First-principles data

* NbWTi2O8 (P2/m), +1% biaxial strain in the (010) plane: RPBE DOS within ~0.4 eV of EF 0.478 states/eV per atom
* rock salt HfN (#225): optB86b-vdW DOS within ~0.4 eV of EF 0.292 states/eV per atom, Voigt–Reuss–Hill shear modulus 164.2 GPa, Hill Young's modulus EH 412.8 GPa, elastic constant C11 498.2 GPa, elastic constant C12 247.2 GPa, elastic constant C13 107.2 GPa [observed: shear modulus = 202 GPa (cubic), Young's modulus = 420 GPa (ceramic, 298 K, stoichiometric, porosity unknown), C11 = 679 GPa (295 K, neutron scattering), C12 = 119 GPa (295 K, neutron scattering)]
* trigonal MoSiC2 (#156): RPBE DOS within ~0.4 eV of EF 0.427 states/eV per atom
* HfTiV2O8 (P2), at 1.5 GPa: r2SCAN DOS within ~0.4 eV of EF 0.260 states/eV per atom, spin polarization near EF 99.93 %, highest spin magnetic moment among all atomic sites 1.088 μ_B
* simple cubic Sn, initialized in Pm-3m symmetry: MS2 (remark: doubtful) DOS within ~0.4 eV of EF 0.593 states/eV per atom
* monoclinic WTiV2O8 (#12): r²SCAN+rVV10 DOS within ~0.4 eV of EF 0.387 states/eV per atom, spin polarization near EF 86.73 %, highest spin magnetic moment among all atomic sites 1.623 μ_B
* Ti3Mo5N8 (Pmm2), +3% uniaxial strain along [001]: PBE DOS within ~0.4 eV of EF 0.347 states/eV per atom, energy relative to the unstrained structure 12.66 meV per atom, tension-positive uniaxial stress 13.56 GPa
* trigonal Mo3ReS5Se3 (#156), uniaxial strain ε = -1.2% along [11-20]: rev-vdW-DF2 DOS within ~0.4 eV of EF 0.235 states/eV per atom, energy relative to the unstrained structure 1.475 meV per atom, tension-positive uniaxial stress -2.154 GPa
* δ-MoN (#186), +1% biaxial strain parallel to (0001), zero out-of-plane strain: LDA DOS within ~0.4 eV of EF 0.409 states/eV per atom
* InB2N3 (P-6m2), on the lattice of GaB2N3: r²SCAN+D3(BJ) DOS within ~0.4 eV of EF 0.306 states/eV per atom
* orthorhombic Ta2WC3 (#63): LDA DOS within ~0.4 eV of EF 0.385 states/eV per atom
* monoclinic HfTi2TaSi8 (#6), under 4 GPa pressure: r2SCAN DOS within ~0.4 eV of EF 0.329 states/eV per atom
* monoclinic WTaS2Te2 (#6): PBE+D3(BJ) DOS within ~0.4 eV of EF 0.391 states/eV per atom
* InSb-IV (#63), uniaxial strain ε = -0.8% along [001]: PBE DOS within ~0.4 eV of EF 0.373 states/eV per atom
* Nb5Ge3 (I4/mcm), +1% biaxial strain in the (001) plane: PBE DOS within ~0.4 eV of EF 0.460 states/eV per atom, energy relative to the unstrained structure 3.544 meV per atom, average in-plane normal stress (+ tensile, − compressive) 3.327 GPa
* orthorhombic ordered Zr0.5Hf0.5Pb (#51): r2SCAN DOS within ~0.4 eV of EF 0.406 states/eV per atom
* trigonal CrMoN2 (#164), P-3m1-ordered, unlike-pair fraction 62%: PBE (remark: doubtful: the cells may differ in a second way, such as a distortion that only some of them made, so their differences needn't come from the stated change) DOS within ~0.4 eV of EF 0.634 states/eV per atom, ΔE vs. Cc order 1.832 meV per atom
* Co10NiCu (P3m1), +0.8% biaxial strain in the (0001) plane: PBE (remark: doubtful) DOS within ~0.4 eV of EF 0.948 states/eV per atom, spin polarization near EF -62.05 %, energy relative to the unstrained structure 1.562 meV per atom
* orthorhombic CoCrO4 (#63): PBEsol DOS within ~0.4 eV of EF 0.558 states/eV per atom, spin polarization near EF -80.66 %, highest spin magnetic moment among all atomic sites 2.420 μ_B
* monoclinic Hf3Zr4N7 (#12), (100) plane strained biaxially by +3%: PBE DOS within ~0.4 eV of EF 0.337 states/eV per atom, energy relative to the unstrained structure 29.04 meV per atom, average in-plane normal stress (+ tensile, − compressive) 12.91 GPa
* hexagonal TaAsI (#187): PBE+D3(BJ) DOS within ~0.4 eV of EF 0.634 states/eV per atom
* monoclinic Mg10GeBi (#5), (001) plane strained biaxially by +0.8%: AM05 DOS within ~0.4 eV of EF 0.437 states/eV per atom, average in-plane normal stress (+ tensile, − compressive) 0.487 GPa
* Ba2YTi3O8 (P4/mmm), +1.5% shear strain between [001] and [100]: PBE DOS within ~0.4 eV of EF 0.320 states/eV per atom, energy relative to the unstrained structure 0.698 meV per atom, shear stress σs 1.140 GPa
* cubic CrTe2 (#205), without spin polarization: PBEsol (remark: doubtful) DOS within ~0.4 eV of EF 1.747 states/eV per atom